First-principles data

Experiment gives unstrained BaCu2S2 (Pnma) a volume of 19.67 Å³/atom (diffraction). At the RPBE level, BaCu<sub>2</sub>S<sub>2</sub> [I4/mmm, #139] (under uniaxial strain of +1% in the [100] direction) shows a cell volume per atom of 20.5 A^3/atom.
Experimentally, YNbO4 (C2/c) at ambient pressure has a volume of 12.22 Å³/atom (diffraction). At the MACE-MPA-0 (machine-learned potential) level, YNbO4 [P-4m2] (at 4 GPa) shows a cell volume per atom of 11.5 A^3/atom.
At the SevenNet-0 (machine-learned potential) level, ScTaO4 [P21] (+4.5% biaxial strain in the (100) plane) shows a cell volume per atom of 11.8 A^3/atom.
When Te (P3121) is measured, the volume is 33.94 Å³/atom (diffraction). According to GGA-PBEsol, Te [P4/mmm] has a cell volume per atom of 31.0 A^3/atom.
Experimentally, unstrained WO3 (P21/c) has a volume of 13.24 Å³/atom (diffraction). At the MACE-MPA-0 (machine-learned potential) level, cubic tungstic oxide (under uniaxial strain of -1% in the [110] direction) shows a cell volume per atom of 14.3 A^3/atom.
At the GGA-PBE level, ScCuCr<sub>2</sub>S<sub>4</sub> [P4/mmm, #123] (under 5 GPa) shows a cell volume per atom of 15.7 A^3/atom.
According to rev-vdW-DF2, SnWO<sub>5</sub> [Pmma, #51] (biaxial ε<sub>∥</sub> = -2.4%, (001) plane) has a cell volume per atom of 14.9 A^3/atom.
At the PET-OMat-S (machine-learned potential) level, AgIn [Pm-3m, #221] shows a cell volume per atom of 21.6 A^3/atom.